Simulation summary

formula; space group; case; functional; remark; result; experiment
AgCuZnGeTe4; I-4; +2% biaxial strain in the (001) plane; HSE06; doubtful; computed band gap 0.31 eV; -
Ag2MnCl4; I-4, #82; -; r2SCAN; -; mean electron effective mass 0.39 m_e; -
Nb2CuAl3; R-3m, #166; -; HSE06; -; formation energy -0.49 eV/atom; -
GaAlSTeSe; P1, #1; P1 chemical order, 36% hetero-pairs; r²SCAN+D3(BJ); doubtful: it includes the strain energy of another functional's geometry; energy relative to the P1 order with 71% unlike pairs -0.251 meV/atom; -
TaMo2Pt2Al4; C222, #21; at 4 GPa; PBEsol; -; computed band gap 0.00 eV; -
V4TiC5; R-3m; -; AM05; -; computed band gap 0.00 eV; -
La5Cd2Sn; I4/mcm, #140; -; HSE06; -; density of states within about 0.4 eV of the Fermi level 0.954 states/eV per atom; -
UGa3; P4/mmm, #123; -; r2SCAN; not the ground state; volume 19.5 Å³/atom; UGa3 (Pm-3m): volume 19.16 Å³/atom (diffraction)
Cu2HgSnS2Se2; C2, #5; -; PBEsol; -; formation energy -0.29 eV/atom; -
ordered Mg0.5Cd0.5Ni2Ga; Cmmm, #65; -; PBEsol; doubtful: it relaxed to a cell whose proportions differ from the given one's by over 8%; formation energy -0.24 eV/atom; -
MgZn6S6Se; R3m, #160; (0001) biaxial strain, ε∥ = +2%, ε⊥ = 0; r2SCAN; -; "hole mass (harmonic mean over directions) 0.481 m_e; energy relative to the unstrained cell 8.273 meV/atom; mean in-plane stress, positive in tension 3.238 GPa"; -
orthorhombic AgCNS; -; -; PBEsol; -; formation energy 0.25 eV/atom; AgCNS (thiocyanate, C2/c): formation enthalpy 21 kcal/mol, or 0.228 eV/atom (298 K)
Ni5Mn3; I4/mmm, #139; -; MACE-MPA-0 (machine-learned potential); -; "elastic constant C44 127.0 GPa; Poisson's ratio (Hill average) 0.352; longitudinal speed of sound in a polycrystal 5.378 km/s; transverse speed of sound in a polycrystal 2.571 km/s; elastic Debye temperature 375.9 K"; -
Ca3RhCu; P21/m, #11; biaxial ε∥ = +1.6%, (100) plane; PBEsol; doubtful; density of states within about 0.2 eV of the Fermi level 0.364 states/eV per atom; -
Fe3Sn2; R-3m, #166; (0001) biaxial strain, ε∥ = +3%, ε⊥ = 0; mBEEF; -; net magnetic moment 1.40 μB/atom; Fe3Sn2 (R-3m): net moment 1.26 μB/atom (roughly, at 5 K, by magnetometry, on a single crystal)
Ni3AgCu2Au2; R3m, #160; -; PBEsol; -; "lattice constant a 4.199 Å; lattice constant c 20.55 Å; density 12.78 g/cm³; mean distance to the nearest neighbour 2.496 Å"; -
ordered Ga0.5Al0.5N; Cm, #8; -; r2SCAN; -; "lattice constant a 11.55 Å; lattice constant b 3.147 Å; lattice constant c 5.445 Å; density 4.746 g/cm³; mean distance to the nearest neighbour 1.902 Å; β of the conventional cell 118.1 °"; -
Mo3Ru4Co; Cmm2, #35; -; PBEsol; without LO-TO splitting; highest zone-center phonon frequency 223 cm-1; -
ordered W0.75Mo0.25S2; Imm2, #44; biaxial ε∥ = -1%, (010) plane; GFN1-xTB (tight binding); doubtful: it relaxed to a cell whose proportions differ from the given one's by over 8%; computed band gap 1.60 eV; W0.75Mo0.25S2 (alloy, P63/mmc): optical gap 1.9 eV (1 layer, reflectance contrast at room temperature)
Y3Lu3Zn2N2; R-3m, #166; -; r2SCAN; -; volume 20.6 Å³/atom; -
Y3In4Al2; C2/m, #12; -; HSE06; -; volume 23.7 Å³/atom; -
ordered Ba0.5Sr0.5InSb; P-3m1, #164; -; PET-MAD-S 1.6 (machine-learned potential); -; formation energy -0.80 eV/atom; -
VMo2Si2C5; P3m1, #156; -; MS2; doubtful: it includes the strain energy of another functional's geometry; formation energy 0.33 eV/atom; -
CrB-type NbB; -; -2% strain applied along the [100] axis; r2SCAN; -; computed band gap 0.00 eV; unstrained NbB (Cmcm): band gap 0 eV (a metal, no gap)
Rb4ZrTiSb4; I222; -; LDA; doubtful: it includes the strain energy of another functional's geometry; formation energy -0.42 eV/atom; -
TaAs; I41md, #109; shear strain of +3.6% between the [110] and [001] directions; HSEsol; -; "energy relative to the unstrained cell 6.275 meV/atom; shear stress 3.570 GPa"; -
cubic BaFeO3; -; ε = +2.4% along [111], all other strain components zero; PET-OMat-S (machine-learned potential); -; "energy relative to the unstrained cell 5.161 meV/atom; uniaxial stress, positive in tension 5.070 GPa"; -
Cs2MoI3Br3; P-3m1, #164; biaxial ε∥ = +2%, (0001) plane; PBEsol; -; "density of states within about 0.4 eV of the Fermi level 0.424 states/eV per atom; spin polarisation near the Fermi level 91.78 %; largest spin moment on one atom 1.638 μB; energy relative to the unstrained cell 2.763 meV/atom; mean in-plane stress, positive in tension 0.581 GPa"; -
C6Br6; P21/c, #14; -; rVV10; -; mean electron effective mass 0.54 m_e; -
CrPSiO; Pmc21, #26; -; PBEsol; not the ground state; "density of states within about 0.2 eV of the Fermi level 0.452 states/eV per atom; spin polarisation near the Fermi level -23.01 %; largest spin moment on one atom 3.720 μB"; -
ordered InGaTe1.5Se1.5; Cm, #8; -; r²SCAN+D3(BJ); -; hole mass (harmonic mean over directions) 0.451 m_e; -
MnGeSe4; P2/m, #10; spins antiparallel between neighbouring (001) planes; LDA; -; "density of states within about 0.4 eV of the Fermi level 0.451 states/eV per atom; largest spin moment on one atom 2.605 μB"; -